First-principles data

Within r2SCAN+rVV10, lutetium-doped Ga₀.₇₅Sc₀.₂₅N, rocksalt phase, doping level 16.7% of cation sites (stress-free, one quasi-random Ga28Sc12Lu8N48 cell) (remark: not checked against measurements) is found to have a cell parameter a of 4.394 Å.

HfO₂ (polar orthorhombic Pca2₁) doped with Dy on 12.5% of the cation sublattice and charge-balanced by vacancies on 3.12% of O sites (stress-free, one quasi-random Hf28Dy4O62 cell) was studied in DFT (LDA) (remark: not checked against measurements), where its cell parameter a equals 5.191 Å, its b equals 5.018 Å and its c lattice parameter equals 5.063 Å.

Within DFT-PBEsol, a coherent, periodic (110) multilayer of perovskite-phase SrTiO₃ and SrHfO₃ (1 and 1 cation planes in turn, stress-free, space group P21, pseudocubic axes a ≤ b) (remark: not checked against measurements) is found to have a lattice parameter along the a axis of 3.971 Å, a lattice constant b of 3.975 Å, a unit cell parameter c of 4.046 Å, a V per formula unit of 63.85 Å^3, an average bond angle at anions shared by neighboring octahedra of 161.6 deg and a largest deviation of α, β or γ from 90° of 0.1 deg.

Within DFT (LDA), (Zn, Zr)-codoped w-AlN with Zn on 16.7% and Zr on 16.7% of cation sites (stress-free, one quasi-random Al32Zn8Zr8N48 cell) (remark: not checked against measurements) is found to have a cell parameter a of 3.200 Å and a c lattice parameter of 5.011 Å.

Zn,O-codoped wurtzite Al₀.₇₅Sc₀.₂₅N with 2.08% of the cation sites occupied by Zn and 2.08% of the anion sites by O (stress-free, one quasi-random Al35Sc12ZnN47O cell) was studied in DFT-PBEsol (remark: not checked against measurements), where its cell parameter a equals 3.225 Å and its c lattice parameter equals 5.006 Å.

buckhornite (Pb₂BiAuTe₂S₃) (axes a < c < b) was studied in DFT-r2SCAN (remark: without dispersion, so weakly bound layers or chains may lie too far apart), where its unit-cell edge length a equals 4.100 Å, its lattice constant b equals 12.461 Å and its unit-cell parameter c equals 9.581 Å. Measurements on it find a = 4.1, b = 12.372, c = 9.344 Å (293 K, diffraction, on the paper's own axes).

Within DFT-r2SCAN, a random fcc Cu0.917Al0.083 alloy is found to have a cell length a of 3.599 Å, a mean nearest-neighbour Al-Al distance of 2.716 Å, a mean Al-Cu bond distance of 2.552 Å and a mean nearest-neighbour Cu-Cu distance of 2.543 Å.

wurtzite-structure ZnO with 16.7% of its cation sites occupied by Mg ((0001) film at +3% biaxial strain, one quasi-random Zn40Mg8O48 cell) was studied in DFT-r2SCAN (remark: not checked against measurements), where its cell parameter a equals 3.338 Å and its c lattice parameter equals 5.015 Å.